Calculated properties

HSE06 hybrid DFT run on CaTa7O9 in P4/mmm finished: theoretical bandgap = 0.00 eV
DSH run on AsN9 in R-3, on the lattice of SbN9 finished: theoretical bandgap = 5.95 eV
evGW0@r²SCAN run on Mg2Ti2Ir2InAl in P-4m2, -0.5% biaxial strain in the (001) plane finished: theoretical bandgap = 1.21 eV
DD-PBE0 run on Ba3Lu2Se6 in I4/mmm finished: theoretical bandgap = 2.13 eV
DFT (PBEsol) run on LaPtGa2 in Cmmm, -4.5% biaxial strain in the (010) plane finished: theoretical bandgap = 0.00 eV
MS-PBEl run on SnCl2F in I4/mmm finished: theoretical bandgap = 1.56 eV
N12 run on Ta2PdS6 in C2/m finished: theoretical bandgap = 0.00 eV; vs observed: Ta2PdS6 (C2/m): band gap = 0.82 eV (nanostructure, 3 layers)
HSE06 hybrid DFT run on W2NiPt in I4/mmm finished: theoretical bandgap = 0.00 eV
evGW0@r²SCAN run on C2H6N10O2 in P-1, at 3 GPa finished: theoretical bandgap = 5.82 eV
GW (G₀W₀@r²SCAN) run on 10H-zinc monosulfide, +1.5% shear strain between [11-20] and [1-100] (remark: doubtful: the k-mesh, or the interpolation on it, may be too coarse) finished: theoretical bandgap = 3.56 eV; vs observed: unstrained ZnS (sphalerite, F-43m): band gap = 3.7 eV (0 K)
HSE06+D3(BJ) run on Hf3ZrS8 in R-3m, on the lattice of Hf3VS8 finished: theoretical bandgap = 1.22 eV
HSE06 hybrid DFT run on AgBC4PN3 in R3m, -2.4% uniaxial strain along [11-20] finished: theoretical bandgap = 5.05 eV
r²SCAN+rVV10 run on Ta4Pt5Pd in P4/mmm finished: theoretical bandgap = 0.00 eV
HSE06 hybrid DFT run on Ag2Cu3 in R-3m finished: theoretical bandgap = 0.00 eV
PBEsol+DMFT run on MnCu5Al in P4/mmm, on the lattice of MnAu5Al finished: theoretical bandgap = 0.00 eV
HSE06+D3(BJ) run on C10H10Br6IN2P in C2/m finished: theoretical bandgap = 1.68 eV